Simulation summary

When tetragonal ThCl₄ (I4₁/amd) is calculated with SCAN, the theoretical maximum gap around the Fermi energy is 4.158 eV and the theoretical HOMO-LUMO energy gap ΔEHL is 4.158 eV.
When a nitrogen-for-oxygen substitution (N_O) (site 2 of 6) in monoclinic SnSiO₄ (P2) (N doping level: 8.33%) is calculated with PBE0@PBE (remark: doubtful), the theoretical maximum gap around the Fermi energy is 2.767 eV.
When V substituting for Mo (site 2 of 2) in WMo2S6 (Cm) (1 in 6) is calculated with PBE+D3(BJ), the theoretical maximum gap around the Fermi energy is 0.727 eV and the theoretical HOMO-LUMO energy gap ΔEHL is 0.000 eV.
As measured, undoped SiC (3C, F-43m) has a band gap of 2.39 eV (298 K). We ran GFN1-xTB (tight binding) on a nitrogen-for-carbon substitution (N_C) in 3C-SiC (F-43m) (N doping level: 12.5%) and found that its theoretical maximum gap around the Fermi energy is 1.613 eV and its theoretical HOMO-LUMO energy gap ΔEHL is 0.000 eV.
We ran GGA-PBE on YScSi2O7 (C2/m) and found that its theoretical maximum gap around the Fermi energy is 4.543 eV and its theoretical HOMO-LUMO energy gap ΔEHL is 4.543 eV.
In the lab, MoSSe (P3m1) shows a band gap of 1.96 eV (film, 1 layer, 13 K, scanning tunnelling spectroscopy). When a niobium-for-molybdenum substitution (Nb_Mo) in 2H-MoSSe (substitution level 1/8) is calculated with r²SCAN+D3(BJ), the theoretical maximum gap around the Fermi energy is 0.530 eV and the theoretical HOMO-LUMO energy gap ΔEHL is 0.000 eV.
We ran PBE0 on monoclinic Ga₂AlAs₃ (Cm) (-1% biaxial strain in the (001) plane) and found that its theoretical maximum gap around the Fermi energy is 2.726 eV and its theoretical HOMO-LUMO energy gap ΔEHL is 2.726 eV.
As measured, undoped AgInTe2 (I-42d) has a band gap of 1.0 eV. When a neutral tellurium-on-indium antisite (Te_In) in chalcopyrite AgInTe₂ (supercell size: 32 atoms) is calculated with PBE0 (remark: doubtful: the step to a band edge, which was taken from another method's bands, may not hold here), the theoretical maximum gap around the Fermi energy is 1.255 eV and the theoretical HOMO-LUMO energy gap ΔEHL is 1.255 eV.
We ran PBE0 on monoclinic Si₃Ge₃N₈ (Pm) and found that its theoretical maximum gap around the Fermi energy is 5.573 eV and its theoretical HOMO-LUMO energy gap ΔEHL is 5.573 eV.
We ran GGA-PBE on a copper-for-manganese substitution (Cu_Mn) in cubic perovskite KMnF₃ (substitution level 1/8) and found that its theoretical maximum gap around the Fermi energy is 1.981 eV and its theoretical HOMO-LUMO energy gap ΔEHL is 0.000 eV.
In the lab, undoped Sn3N4 (Fd-3m) shows a band gap of 1.6 eV (powder, soft X-ray absorption and emission spectroscopy). We ran WC on a neutral nitrogen vacancy defect (Vac_N) (site 4 of 4) in trigonal Sn₃N₄ (P31c) (supercell size: 28 atoms) and found that its theoretical maximum gap around the Fermi energy is 0.714 eV and its theoretical HOMO-LUMO energy gap ΔEHL is 0.000 eV.
When tetragonal CdZnO₂ (P-4m2) is calculated with HSE, the theoretical maximum gap around the Fermi energy is 1.427 eV and the theoretical HOMO-LUMO energy gap ΔEHL is 1.427 eV.
When a tantalum-for-niobium substitution (Ta_Nb) in monoclinic KNbCl₆ (P2₁) (substitution level 1/4) is calculated with PBE0, the theoretical maximum gap around the Fermi energy is 4.134 eV and the theoretical HOMO-LUMO energy gap ΔEHL is 4.134 eV.
When WMo3S4Te4 (Pm) is calculated with r²SCAN+rVV10, the theoretical maximum gap around the Fermi energy is 0.639 eV and the theoretical HOMO-LUMO energy gap ΔEHL is 0.639 eV.
We ran HSE on a neutral Te-on-Se antisite (next to 3 Mo) in WMoSe2Te2 (P3m1) (24-atom cell) and found that its theoretical maximum gap around the Fermi energy is 1.021 eV and its theoretical HOMO-LUMO energy gap ΔEHL is 1.021 eV.
When O substituting for N (next to 1 Ge and 2 Si) in GeSi5N8 (I-4) (1 in 16) is calculated with PBE+D3(BJ), the theoretical maximum gap around the Fermi energy is 2.040 eV and the theoretical HOMO-LUMO energy gap ΔEHL is 0.000 eV.
We ran r²SCAN on a neutral sodium vacancy defect (Vac_Na) in tetragonal NaZnAs (P4/nmm) (supercell size: 24 atoms) and found that its theoretical maximum gap around the Fermi energy is 0.958 eV and its theoretical HOMO-LUMO energy gap ΔEHL is 0.000 eV.
When a neutral boron-on-gallium antisite (B_Ga) (site 2 of 5) in trigonal Ga₅BP₆ (P3m1) (supercell size: 36 atoms) is calculated with HSE06@PBE, the theoretical maximum gap around the Fermi energy is 1.361 eV and the theoretical HOMO-LUMO energy gap ΔEHL is 1.361 eV.
In the lab, WO3 (P21/c) shows a band gap of 2.62 eV. We ran HSE06@PBE on WO3 (P-421m) and found that its theoretical maximum gap around the Fermi energy is 2.703 eV and its theoretical HOMO-LUMO energy gap ΔEHL is 2.703 eV.
When a neutral iodine interstitial (Iᵢ) in monoclinic LiPbOI (C2/m) (supercell size: 24 atoms) is calculated with HSE06@PBE, the theoretical maximum gap around the Fermi energy is 1.974 eV, the theoretical HOMO-LUMO energy gap ΔEHL is 0.866 eV, the total magnetization of the cell is 0.999 μ_B and the largest single-site spin moment (m_max) is 0.189 μ_B.
When a neutral lead vacancy defect (Vac_Pb) in tetragonal Pb₂SnTiO₆ (P4mm) (supercell size: 40 atoms) is calculated with HSE, the theoretical maximum gap around the Fermi energy is 2.327 eV and the theoretical HOMO-LUMO energy gap ΔEHL is 1.059 eV.
We ran HSE on orthorhombic SnGeO₄ (Pnc2) and found that its theoretical maximum gap around the Fermi energy is 3.129 eV and its theoretical HOMO-LUMO energy gap ΔEHL is 3.129 eV.
When perovskite KMgF₃ is calculated with LDA, the theoretical maximum gap around the Fermi energy is 7.054 eV and the theoretical HOMO-LUMO energy gap ΔEHL is 7.054 eV.
In the lab, undoped HfO2 (monoclinic, P21/c) shows a band gap of 5.8 eV. We ran GGA-PBEsol on a neutral oxygen vacancy defect (Vac_O) (4-fold site) in monoclinic HfO₂ (supercell size: 24 atoms) and found that its theoretical maximum gap around the Fermi energy is 2.099 eV and its theoretical HOMO-LUMO energy gap ΔEHL is 1.273 eV.